* HfRh2Zn (Pmmm): r2SCAN-L computed energy gap 0.0 eV
* CuGaCl4 (I-4), biaxially strained by +2% in the (001) plane: LMBJ computed lowest direct band-gap energy E_dir 2.746 eV
* AgIn2PSe2 (I-4m2): PET-OMat-S (machine-learned potential) (remark: without LO-TO splitting) highest Γ-point phonon frequency 294 1/cm
* In3AlAs2Sb2 (P3m1): GAM mean atomic volume 33 Å3/atom
* CaRu2P2 (Fmmm): DFT-LDA mean atomic volume 15 Å3/atom
* Ga4Al4TeSe7 (P3m1): optPBE-vdW ΔEf -0.7 eV atom⁻¹
* Sc2MgSe4 (R3m): HSE06 hybrid DFT computed lowest direct band-gap energy E_dir 2.348 eV; vs observed: Sc2MgSe4 (Fd-3m): band gap = 2.3 eV (powder, optical absorption)
* CdHg2ZnTe3S (Cm): MACE-MPA-0 (machine-learned potential) Voigt–Reuss–Hill shear modulus 15.02 GPa, Young's modulus (Voigt–Reuss–Hill average) 39.91 GPa, highest Γ-point phonon frequency of the simulation cell 227.6 1/cm, ΔH_mix relative to CdHg2ZnTe4 (Cm) and CdHg2ZnS4 (Cm) 21.53 meV per atom, ν_VRH 0.329, vL (polycrystal) 3.042 km/s
* ordered Ge0.375Si0.625 (R3m), -1.6% [0001] uniaxial strain: HSE06 hybrid DFT lattice constant a 3.917 Å, unit-cell parameter c 37.67 Å, mass density 3.566 g/cm³, ⟨dNN⟩ 2.367 Å, shortest Si–neighbor distance in the first coordination shell 2.332 Å, longest Si–X distance (X = first-shell neighbor) 2.393 Å
* TiCu4Al3 (I4/mmm): HSE06 hybrid DFT (remark: doubtful: it relaxed to a cell whose proportions differ from the given one's by over 8%; without LO-TO splitting) highest Γ-point phonon frequency 304 1/cm
* KNa2PO3S (Cm): AFQMC E_coh 4.325 eV atom⁻¹
* MgZnSn2O6 (R3): r2SCAN meta-GGA ΔEf -2.0 eV atom⁻¹
* Cs2SrCdCl6 (Fm-3m): PBEsol+D3(BJ) softest optical mode frequency at q = 0 (negative if unstable) -42.15 1/cm, mean clamped-ion dielectric constant 3.024, polarization-averaged long-wavelength refractive index 1.739, double refraction (ne − no) 0.000
* BaPtZn2 (R-3m): r2SCAN meta-GGA (remark: without LO-TO splitting) highest Γ-point phonon frequency 185 1/cm
* SrMg2SbBi (P3m1): DFT (PBEsol) mean atomic volume 30 Å3/atom
* ScGe2SbSe4S (Cm): DFT (PBEsol) (remark: doubtful) CBM effective mass 0.22 m_e
* MgAs2O6 (P-31m), -2.4% uniaxial strain along [11-20], other dimensions held: rMGGAC computed lowest direct band-gap energy E_dir 5.124 eV
* Mg3Sc4Rh (P4/mmm): DFT (PBEsol) (remark: doubtful) largest local magnetic moment (spin contribution) 0.049 μB
* Ba3Ta2O8 (R-3m): DFT-LDA (remark: doubtful: it includes the strain energy of another functional's geometry) ΔEf -3.2 eV atom⁻¹
* SnGePAs (R3m): DFT (PBEsol) electronic density of states near the Fermi level (within about 0.2 eV) 0.346 states/eV per atom, average electron speed at the Fermi level 7.509 10⁵ m/s, C11 71.62 GPa, C12 101.3 GPa, C13 17.38 GPa, C33 46.80 GPa
* Ag2RhO2F (P-3m1): HSE06 hybrid DFT CBM effective mass 0.55 m_e
* ordered CdS0.75Se0.25 (Pmm2): DD-RSH-CAM computed energy gap 2.3 eV
* Nb4Rh4Sn3Sb (P-43m), constrained to the Nb4Rh4Bi3Sb lattice: r2SCAN+rVV10 electronic density of states near the Fermi level (within about 0.4 eV) 0.945 states/eV per atom
* MgMoO4 (P21/c): r2SCAN+D3(BJ)-ATM computed lowest direct band-gap energy E_dir 4.873 eV; vs observed: MgMoO4 (C2/m): band gap = 4.97 eV (single crystal, optical absorption edge)
* ZrIrCoAl (F-43m), biaxially strained by -1.2% in the (001) plane: PBEsol+SOC computed energy gap 0.0 eV
* Ga3As2Sb (P3m1): r2SCAN meta-GGA mass density 5.373 g/cm³, ⟨dNN⟩ 2.483 Å, lattice constant a 4.121 Å, unit-cell parameter c 10.10 Å, average Ga-site bond length (4 nearest neighbors) 2.525 Å
* BaNi3O4 (Cmmm): PBEsol+SOC electronic density of states near the Fermi level (within about 0.2 eV) 0.563 states/eV per atom, largest local magnetic moment (spin contribution) 0.963 μB, maximum absolute local orbital moment 0.084 μB
* SrZn2TeO6 (R-3): HSE06 hybrid DFT computed energy gap 4.3 eV
* Na2InGaSe4 (I-4): PET-OMat-S (machine-learned potential) (remark: without LO-TO splitting) highest Γ-point phonon frequency 232 1/cm
* Zr3Te (Pm-3m): MS0 electronic density of states near the Fermi level (within about 0.2 eV) 1.149 states/eV per atom
* NbHfAl (Imma): DFT (PBEsol) Debye temperature derived from elastic moduli 329.7 K
* beta-HfMo2O8 (C2/c), biaxially strained by -1% in the (001) plane: r2SCAN meta-GGA lattice constant a 11.34 Å, unit-cell parameter c 7.446 Å, mass density 5.901 g/cm³, ⟨dNN⟩ 1.824 Å, shortest Hf–neighbor distance in the first coordination shell 2.095 Å, longest Hf–X distance (X = first-shell neighbor) 2.266 Å; vs observed: HfMo2O8 (C2/c): a = 11.414, b = 7.91, c = 7.439 Å (powder X-ray diffraction, on the paper's own axes)